Simulation summary

1. CuInW2O8 (P2): PBEsol theoretical widest gap near the Fermi level 0.647 eV, theoretical gap between filled and empty levels 0.647 eV
2. K2NiF4-type Ca2SiO4, Pt substitutional on Ca (Pt_Ca), sublattice concentration 1/10: HSE06 (remark: doubtful) theoretical widest gap near the Fermi level 2.569 eV
3. ZrW2O8 (Pmn21), neutral W vacancy defect (Vac_W) (site 2 of 2), periodic cell with 44 atoms: SCAN0 (remark: doubtful: the step to a band edge, which was taken from another method's bands, may not hold here) theoretical widest gap near the Fermi level 5.907 eV, theoretical gap between filled and empty levels 5.907 eV [measured: undoped ZrW2O8 (P213): band gap 4.0 eV]
4. InGa3Al2N6 (P31m), O substituting for N (next to 1 Al and 3 Ga), 1 in 18: r²SCAN theoretical widest gap near the Fermi level 2.320 eV, theoretical gap between filled and empty levels 0.000 eV
5. MnZnF4 (Pnc2), neutral Zn-on-Mn antisite defect (Zn_Mn), periodic cell with 24 atoms: r2SCAN+rVV10 (remark: not the ground state) theoretical widest gap near the Fermi level 1.831 eV, theoretical gap between filled and empty levels 1.831 eV
6. monoclinic B3Si (C2/m), Zn at the B position (site 4 of 4), 1 in 48: r2SCAN+D4 (remark: doubtful: the cells may be in different spin or electronic states, so their differences needn't come from the stated change) theoretical widest gap near the Fermi level 0.218 eV, theoretical gap between filled and empty levels 0.100 eV [measured: undoped B3Si (Imma): band gap 2.0 eV (diffuse reflectance)]
7. MgCd2ZnO4 (C2/m), neutral O vacancy defect (Vac_O) (next to 3 Cd, 1 Mg and 2 Zn), periodic cell with 32 atoms: HSE06 theoretical widest gap near the Fermi level 1.667 eV, theoretical gap between filled and empty levels 1.667 eV
8. ScZn2BiO6 (R3), neutral O vacancy defect (Vac_O) (site 2 of 2), periodic cell with 40 atoms: r²SCAN theoretical widest gap near the Fermi level 0.929 eV, theoretical gap between filled and empty levels 0.929 eV
9. Cu2InGaS4 (I-42m), Ag substitutional on Cu (Ag_Cu), 25% Ag-doped: AM05 theoretical widest gap near the Fermi level 0.227 eV, theoretical gap between filled and empty levels 0.227 eV
10. Li2HOCl (P4mm), neutral Cl vacancy, 40-atom cell: mTASK (remark: doubtful) theoretical widest gap near the Fermi level 4.333 eV
11. BaCu2O4 (I41/a), neutral O vacancy defect (Vac_O), periodic cell with 28 atoms: HSE06 theoretical widest gap near the Fermi level 0.626 eV, theoretical gap between filled and empty levels 0.626 eV
12. Cd6SSe2Te3 (P-4m2), neutral Cd-on-Te antisite defect (Cd_Te) (site 1 of 2), periodic cell with 24 atoms: r2SCAN+D4 theoretical widest gap near the Fermi level 0.476 eV